First-principles data

In experiments on SrAl2Si2 (P-3m1), the melting point is 1293 K (thermal analysis). Within r2SCAN meta-GGA, SrAl2Si2 [P-3m1] is found to have a density of states within about 0.2 eV of the Fermi energy of 0.088 states/eV per atom and a melting temperature of 1296 K.
MgHf2O5 [Cmcm] was studied in DFT (PBE) (remark: doubtful), where its hole eff. mass (directional harmonic avg.) equals 1.043 m_e.
TlGaBi2 [P4/mmm] was studied in DFT-LDA, where its density of states within about 0.2 eV of the Fermi energy equals 0.438 states/eV per atom.
GeSi7C8 [P3m1] was studied in WC, where its electron effective mass m* equals 0.36 m_e.
Within LAK, Pb3Ge13 [P3m1] (shear strain of +0.75% between the [1-100] and [0001] directions) is found to have a density of states within about 0.4 eV of the Fermi energy of 0.127 states/eV per atom.
Within WC, Mn3AlC [Pm-3m] (non-spin-polarized) is found to have a density of states within about 0.4 eV of the Fermi energy of 1.525 states/eV per atom and an energy referenced to the solution from a ferromagnetic initial guess of 124.7 meV per Mn atom.
Within PET-OMat-S (machine-learned potential), TiTaNb2Rh4 [Amm2] is found to have a Voigt–Reuss–Hill shear modulus of 69.88 GPa, an E_Hill of 188.7 GPa, a Poisson's ratio (Hill) of 0.350, a longitudinal acoustic velocity (polycrystalline average) of 5.289 km s⁻¹, a transverse elastic wave velocity in the polycrystal of 2.538 km s⁻¹ and a Debye temperature ΘD from the average sound velocity of 338.5 K.
MoPtS4 [P-6m2] was studied in rVV10, where its K0 equals 48 GPa.
Within MACE-MPA-0 (machine-learned potential), Ce2SrPbO6 [R3] (-3% biaxial strain in the (11-20) plane) is found to have an atomic volume of 16 Å3/atom.
As measured, unstrained In2O3 (cubic, Ia-3) has an electron mass of 0.3 m_e. corundum-type In2O3 [R-3c] (+3% shear strain between [1-100] and [0001]) was studied in r2SCAN+D3(BJ), where its electron effective mass m* equals 0.19 m_e.
LaSi2NbO8 [I-4m2] (biaxially strained by +2.4% in the (100) plane, cell otherwise fixed) was studied in DFT (PBEsol), where its elastic strain energy equals 19.11 meV per atom and its mean biaxial stress (tension positive) equals 10.59 GPa.
When unstrained RuP2 (Pnnm) is measured, the optical gap is 1.0 eV (ceramic, 298 K, approximate, sintered, diffuse reflectance). marcasite-type ruthenium diphosphide [Pnnm] (+3% strain along [100], no Poisson relaxation) was studied in HSE06@PBE, where its calculated energy gap equals 0.8 eV.
Within PBE+D3(BJ), 1T-platinum diselenide [P-3m1] (+2% strain along [0001], no Poisson relaxation) (remark: without LO-TO splitting) is found to have a maximum zone-center phonon frequency (no LO-TO splitting) of 216 cm⁻¹.
Within DFT (PBEsol), LiGaMo2O8 [P-1] (-3.6% (010) biaxial strain) is found to have a lowest Γ-point phonon frequency excluding acoustic modes (imaginary reported as negative) of 85.25 cm⁻¹, an average high-frequency dielectric constant of 4.044 and a static refractive index n(0) averaged over directions of 2.011.
Within DFT (PBEsol), Cs2ZnSeSO6 [R-3m] (R-3m order with 0% unlike pairs) is found to have a ΔHf of -1.5 eV atom⁻¹.
Within DFT (PBE), TaNi6Al [P63/mmc] is found to have a ΔHf of -0.4 eV atom⁻¹.
Cd3MgSn2O8 [Pm] was studied in SevenNet-l3i5 (machine-learned potential), where its lowest Γ-point phonon frequency excluding acoustic modes (imaginary reported as negative) equals 71.46 cm⁻¹.
Hf4S5Te3 [Pm] (+3% strain applied along the [010] axis) was studied in PBE+D3(BJ), where its calculated energy gap equals 0.0 eV.
Experimentally, SiC (F-43m) has a = 4.357 Å (3C polytype (zincblende), single crystal, X-ray diffraction) and a density of 3.2 g/cm³ (3C, 300 K). Within DFT (PBEsol), beta-silicon carbide is found to have a lattice constant a of 4.364 Å, a ρ of 3.204 g/cc, an average nearest-neighbour interatomic distance of 1.890 Å and a min. NN distance for Si of 1.890 Å.
When unstrained AlN (P63mc) is measured, the band gap is 6.0 eV (direct). aluminum nitride (AlN) (+3.6% strain along [11-20], no Poisson relaxation) was studied in GW (G0W0@PBE), where its calculated minimum direct band gap equals 5.034 eV.
Ba2SrSn3O9 [P4/mmm] (+1.5% (001) biaxial strain) was studied in DFT (PBEsol), where its strain perpendicular to the (001) plane equals -0.816 %.
Within revPBE, a freestanding sheet of vanadium disulfide (VS2) is found to have a vacuum work function of 5.5 eV.
Na6Cl5I [Cmmm] (+0.5% (001) biaxial strain) was studied in PET-MAD-S 1.6 (machine-learned potential), where its elastic strain energy equals 0.230 meV per atom and its mean biaxial stress (tension positive) equals 0.294 GPa.
As measured, BN (P63/mmc) has a band gap of 5.97 eV (hexagonal, bulk). h-boron nitride [P63/mmc] was studied in GW (G0W0@LDA), where its calculated energy gap equals 4.9 eV.
Within DFT-LDA, B1 lead telluride (+1.2% strain applied along the [001] axis) is found to have a lowest Γ-point phonon frequency excluding acoustic modes (imaginary reported as negative) of 29.08 cm⁻¹.
Hg2SSe [P3m1] (-1% (0001) biaxial strain) was studied in DFT (PBE), where its atomic volume equals 29 Å3/atom.
In4AsPSb2 [Pm] (-2% strain applied along the [100] axis) was studied in DFT (PBE), where its elastic strain energy equals 1.616 meV per atom and its σ_uniaxial (tensile > 0) equals -0.788 GPa.
Within MEAM (force field), PtCu5 [C2/m] (+1% strain applied along the [001] axis) is found to have an elastic strain energy of 0.441 meV per atom and a σ_uniaxial (tensile > 0) of 1.106 GPa.
Within DFT (PBE), L12 Pd3Fe (remark: doubtful) is found to have a density of states within about 0.2 eV of the Fermi energy of 0.867 states/eV per atom.
Within optB86b-vdW, TiSnS2Se2 [P3m1] (remark: doubtful: so small a gap may close between the k-points) is found to have a calculated energy gap of 0.0 eV.
Within DFT-LDA, TaSi [P63/mmc] (at 1.5 GPa) is found to have an atomic volume of 20 Å3/atom.
Within DFT (PBE), Zn6S5Se [P3m1] is found to have a calculated minimum direct band gap of 1.482 eV.